First-principles data

## La10CuAu (I4/mmm)
HSE results
calculated band gap: 0.0 eV

## monoclinic Ba2Bi2O2Te3 (C2/m, monoclinic), in the unit cell of Ba2Bi2O2Se3
HSE results
calculated band gap: 1.7 eV

## tetragonal FeCo2Pt (P4/mmm, tetragonal)
HSE results
calculated band gap: 0.0 eV

## monoclinic tin(II) bromide (SnBr2) (C2/m, monoclinic), +1.5% strain along [100], no Poisson relaxation
HSE results
calculated band gap: 2.5 eV
experiment: unstrained SnBr2 (Pnma): band gap 3.4 eV

## trigonal magnesium telluromolybdate (MgMoTeO6) (P312, trigonal)
HSE results
calculated band gap: 2.0 eV

## tetragonal Hf2Pt2TlSb (I-42d, tetragonal), in the unit cell of Hf2Pt2AlSb
HSE results
calculated band gap: 1.2 eV

## orthorhombic cuprous oxide (Cu2O) (Cmcm, orthorhombic)
DFT-LDA results
calculated band gap: 0.5 eV
experiment: Cu2O (Pn-3m): band gap 2.2 eV (direct)

## MgAl2GeN4 (I-42m), +3% biaxial strain in the (100) plane
TPSS results
calculated band gap: 3.0 eV

## trigonal RbCdYCl6 (P312, trigonal)
r²SCAN results
calculated band gap: 4.8 eV

## Ti2ZrC3 (Immm), on the lattice of Ti2VC3
HISS results
calculated band gap: 0.0 eV

## tetragonal Sn4S2SeTe (P4mm, tetragonal)
r2SCAN0 results
remark: doubtful
calculated band gap: 0.8 eV

## trigonal BaCu2GeS4 (P3_121, trigonal), ε_biax = +0.8% in the (0001) plane
GLLB-SC results
calculated band gap: 2.3 eV
experiment: unstrained BaCu2GeS4 (P3121): band gap 2.49 eV (UV-vis diffuse reflectance)

## WMo2Si6 (C222)
HSE results
calculated band gap: 0.4 eV

## monoclinic TlCl2Br (Cm, monoclinic)
B1WC results
calculated band gap: 3.0 eV

## tetragonal Zn3S2Te (I-4m2, tetragonal), ε_biax = +2.4% in the (001) plane
r2SCANh results
calculated band gap: 2.3 eV

## orthorhombic MoZr2TiN4 (Pmm2, orthorhombic)
HSE results
calculated band gap: 0.0 eV

## tetragonal Au5InSb (P4/mmm, tetragonal), in the unit cell of Pd5InSb
HSE results
calculated band gap: 0.0 eV

## rhombohedral Cd3HgTe4 (R3m, rhombohedral), +2.25% strain applied along the [1-100] axis
GW (G0W0 from HSE06) results
calculated band gap: 1.0 eV
experiment: Cd0.75Hg0.25Te (alloy, F-43m): optical gap 1.03 eV (film, electrodeposited, annealed at 300 C, optical absorption)

## trigonal Ag2ZrF6 (P-31m, trigonal)
r2SCAN+D3(BJ)-ATM results
calculated band gap: 2.9 eV

## HfTiSi2O8 (I-4m2), on the lattice of HfSnSi2O8
HSE results
calculated band gap: 4.1 eV

## NaLiZnSe2 (Cm)
GW (G0W0 from PBE) results
calculated band gap: 2.6 eV

## Ce2N2Te (P-3m1)
HSE results
calculated band gap: 1.0 eV

## tetragonal InAl4P3As2 (I-4m2, tetragonal)
vdW-DF3-opt1 results
calculated band gap: 1.2 eV

## tetragonal Sn2GeSi (I-42d, tetragonal)
HISS results
calculated band gap: 1.0 eV